We ran GGA-PBEsol on zinc-blende cadmium telluride [F-43m, no. 216] and found that its S-wave velocity of the polycrystalline material is 1.552 km s⁻¹ and its Debye temperature from elastic constants is 160.0 K. As measured, it has a transverse speed of sound of 1.7 km/s (zincblende, 300 K) and a Debye temperature of 158 K.
When InN [F-43m] is calculated with rev-vdW-DF2, the S-wave velocity of the polycrystalline material is 2.722 km s⁻¹ and the Debye temperature from elastic constants is 359.0 K. In experiments on InN (wurtzite, P63mc), the Debye temperature is 660 K (calorimetric, calorimetry).
When ordered Ta0.25Nb0.75P [Cc, no. 9] (Cc order with 50% unlike pairs) is calculated with PET-OMAD-S+D3(BJ) (machine-learned potential), the S-wave velocity of the polycrystalline material is 3.605 km s⁻¹ and the Debye temperature from elastic constants is 484.6 K.
We ran GGA-PBEsol on ZnSe (zinc selenide) [P4_2/mnm, no. 136] (remark: doubtful) and found that its S-wave velocity of the polycrystalline material is 1.920 km s⁻¹. Experimentally, ZnSe (F-43m) has a transverse speed of sound of 2.46 km/s.
We ran r²SCAN on HfVMo2 [P2/m, no. 10] and found that its S-wave velocity of the polycrystalline material is 2.301 km s⁻¹ and its Debye temperature from elastic constants is 304.6 K.
When In3P2As [P63mc] is calculated with GFN1-xTB (tight binding), the S-wave velocity of the polycrystalline material is 2.084 km s⁻¹ and the Debye temperature from elastic constants is 232.3 K.
We ran PET-OMat-S (machine-learned potential) on Cu3TaAs2I2 [Cm, no. 8] and found that its S-wave velocity of the polycrystalline material is 1.424 km s⁻¹ and its Debye temperature from elastic constants is 160.5 K.
When hexagonal close-packed strontium is calculated with GGA-PBEsol, the S-wave velocity of the polycrystalline material is 1.557 km s⁻¹ and the Debye temperature from elastic constants is 137.9 K. In experiments on Sr (Fm-3m), the transverse speed of sound is 1.45 km/s and the Debye temperature is 147 K (compiled low-temperature limit).
When Al3PAs2 [P3m1, no. 156] is calculated with GGA-PBE, the S-wave velocity of the polycrystalline material is 3.627 km s⁻¹ and the Debye temperature from elastic constants is 424.2 K.
When Ga3PSb2 [Imm2, no. 44] is calculated with LDA, the S-wave velocity of the polycrystalline material is 2.724 km s⁻¹ and the Debye temperature from elastic constants is 308.5 K.
When HfWSiPd [Pmmm, no. 47] is calculated with GGA-PBE, the S-wave velocity of the polycrystalline material is 2.355 km s⁻¹ and the Debye temperature from elastic constants is 311.2 K.
We ran r²SCAN on NiRu [P4/mmm, no. 123] (on the lattice of NiFe) and found that its S-wave velocity of the polycrystalline material is 3.693 km s⁻¹ and its Debye temperature from elastic constants is 551.7 K.
When ordered W0.5Mo0.5N [Pmm2, no. 25] is calculated with LDA, the S-wave velocity of the polycrystalline material is 3.720 km s⁻¹ and the Debye temperature from elastic constants is 578.0 K.
When GaAlSbAs [R3m] is calculated with LDA, the S-wave velocity of the polycrystalline material is 2.801 km s⁻¹ and the Debye temperature from elastic constants is 316.5 K.
When Zn2VAsO7 [C2/m, no. 12] (C2/m order with 100% unlike pairs) is calculated with PET-OMat-S (machine-learned potential), the S-wave velocity of the polycrystalline material is 2.617 km s⁻¹ and the Debye temperature from elastic constants is 378.5 K.
When face-centered cubic platinum is calculated with GGA-PBEsol, the S-wave velocity of the polycrystalline material is 1.723 km s⁻¹ and the Debye temperature from elastic constants is 235.0 K. In experiments on it, the transverse speed of sound is 1730 m/s (293 K) and the Debye temperature is 240 K (compiled low-temperature limit).
We ran LDA on TiTaSi2 [Pmmm, no. 47] and found that its S-wave velocity of the polycrystalline material is 3.058 km s⁻¹ and its Debye temperature from elastic constants is 416.7 K.
When LiAgH2 [Pmn2_1, no. 31] is calculated with GGA-PBEsol, the S-wave velocity of the polycrystalline material is 2.176 km s⁻¹ and the Debye temperature from elastic constants is 334.3 K.
We ran PBE+D3 on 6H-silicon carbide [P6_3mc, no. 186] (started as P63mc) and found that its S-wave velocity of the polycrystalline material is 7.782 km s⁻¹ and its Debye temperature from elastic constants is 1168 K. Experimentally, SiC (P63mc) has a Debye temperature of 1200 K (6H, 300 K). Experimentally, SiC (phase not stated) has a transverse speed of sound of 7.27 km/s.
When Cu [Fm-3m] is calculated with GGA-PBE, the S-wave velocity of the polycrystalline material is 2.452 km s⁻¹ and the Debye temperature from elastic constants is 359.0 K. In the lab, Cu (Fm-3m) shows a transverse speed of sound of 2325 m/s (298 K, annealed) and a Debye temperature of 310 K (fcc, 298 K).
We ran optB88-vdW on ScInGaN3 [Imm2] and found that its S-wave velocity of the polycrystalline material is 3.121 km s⁻¹ and its Debye temperature from elastic constants is 429.7 K.
We ran MACE-MPA-0 (machine-learned potential) on Nb4CN3 [Cm] and found that its S-wave velocity of the polycrystalline material is 4.147 km s⁻¹ and its Debye temperature from elastic constants is 620.7 K.
We ran MACE-MPA-0+D3(BJ) (machine-learned potential) on Cs2BiSbO4 [P1, no. 1] and found that its S-wave velocity of the polycrystalline material is 1.448 km s⁻¹ and its Debye temperature from elastic constants is 167.1 K.
When ordered ZnSe0.25Te0.75 [Pmm2, no. 25] is calculated with LDA, the S-wave velocity of the polycrystalline material is 2.172 km s⁻¹ and the Debye temperature from elastic constants is 244.1 K.